Calculated properties

Within PBEsol, TiNbAl6 [C2/m] is found to have a lattice constant a of 9.398 Å, a lattice constant b of 3.818 Å, a lattice constant c of 7.644 Å, a density of 4.014 g/cm³, a mean distance to the nearest neighbour of 2.697 Å and a β of the conventional cell of 114.1 °.
Ca2SbPO6 [Fm-3m] (at 4 GPa) was studied in PBE, where its lattice constant a equals 7.800 Å, its density equals 4.602 g/cm³, its mean distance to the nearest neighbour equals 1.976 Å, its shortest distance from Sb to its first shell of neighbours equals 2.179 Å, its longest distance from Sb to its first shell of neighbours equals 2.179 Å and its change in volume equals -2.425 %.
Within PBE, hexagonal FeNiHg<sub>4</sub> [P6<sub>2</sub>22] is found to have a lattice constant a of 5.386 Å and a lattice constant c of 13.95 Å.
rhombohedral CdZnO<sub>2</sub> [R3m] (pressure: 2 GPa) was studied in PBEsol, where its lattice constant a equals 3.343 Å, its lattice constant c equals 16.97 Å, its density equals 6.363 g/cm³, its mean distance to the nearest neighbour equals 2.007 Å, its shortest distance from O to its first shell of neighbours equals 1.928 Å and its longest distance from O to its first shell of neighbours equals 2.179 Å.
tetragonal ScAlN<sub>2</sub> [P4/mmm] (pressure: 6 GPa) was studied in PBE, where its lattice constant a equals 3.036 Å, its lattice constant c equals 4.312 Å, its density equals 4.176 g/cm³, its mean distance to the nearest neighbour equals 2.147 Å, its shortest distance from Sc to its first shell of neighbours equals 2.147 Å and its longest distance from Sc to its first shell of neighbours equals 2.156 Å.
Within r2SCAN, trigonal SiSn [P3m1] is found to have a lattice constant a of 4.235 Å, a lattice constant c of 13.98 Å, a density of 4.489 g/cm³, a mean distance to the nearest neighbour of 2.542 Å and a shortest distance from Sn to another atom of 2.598 Å.
Experiment gives unstrained Ba3SrNb2O9 (P63/mmc) a = 6.064, c = 15.38 Å (diffraction). Within PBEsol, hexagonal Ba<sub>3</sub>SrNb<sub>2</sub>O<sub>9</sub> [P6<sub>3</sub>/mmc] (-1.5% uniaxial strain parallel to [1-100]) is found to have a lattice constant a of 5.927 Å, a lattice constant c of 15.95 Å, a density of 5.623 g/cm³, a mean distance to the nearest neighbour of 2.145 Å, a shortest distance from O to its first shell of neighbours of 1.870 Å and a longest distance from O to its first shell of neighbours of 2.154 Å.
Within PBEsol, an atomically thin sheet of MoReS<sub>2</sub>Se<sub>2</sub> (+1.5% in-plane uniaxial strain perpendicular to the shortest lattice vector) is found to have a lattice constant a of 3.131 Å, a lattice constant b of 5.632 Å, a mean distance to the nearest neighbour of 2.422 Å, a height between the outermost atoms of 3.418 Å, a shortest distance from S to its first shell of neighbours of 2.361 Å and a longest distance from S to its first shell of neighbours of 2.459 Å.
In the lab, LaPt5 (P6/mmm) shows a = 5.386, c = 4.378 Å (Cu5Ca type). hexagonal LaPt<sub>5</sub> [P6/mmm] was studied in r2SCAN, where its lattice constant a equals 5.422 Å, its lattice constant c equals 4.407 Å, its density equals 16.49 g/cm³, its mean distance to the nearest neighbour equals 2.774 Å, its shortest distance from Pt to its first shell of neighbours equals 2.703 Å and its longest distance from Pt to its first shell of neighbours equals 2.711 Å.
Within PBEsol, triclinic Ga<sub>6</sub>As<sub>3</sub>PSb<sub>2</sub> [P1] is found to have a lattice constant a of 7.066 Å, a lattice constant b of 7.066 Å, a lattice constant c of 7.068 Å, a density of 5.288 g/cm³, a mean distance to the nearest neighbour of 2.444 Å and a shortest distance from As to its first shell of neighbours of 2.441 Å.
Within PBEsol, tetragonal Tl<sub>2</sub>Ge<sub>2</sub>Cl<sub>3</sub>Br<sub>3</sub> [P-4m2] (pressure: 0.5 GPa) is found to have a lattice constant a of 5.230 Å, a lattice constant c of 10.47 Å, a density of 5.220 g/cm³, a mean distance to the nearest neighbour of 2.806 Å, a shortest distance from Cl to its first shell of neighbours of 2.524 Å and a longest distance from Cl to its first shell of neighbours of 2.615 Å.
Within PBE, rhombohedral InAlN<sub>2</sub> [R3m] (+1.6% uniaxial strain parallel to [0001]) is found to have a lattice constant a of 3.321 Å, a lattice constant c of 33.66 Å, a density of 5.263 g/cm³, a mean distance to the nearest neighbour of 1.997 Å, a shortest distance from Al to its first shell of neighbours of 1.884 Å and a longest distance from Al to its first shell of neighbours of 2.011 Å.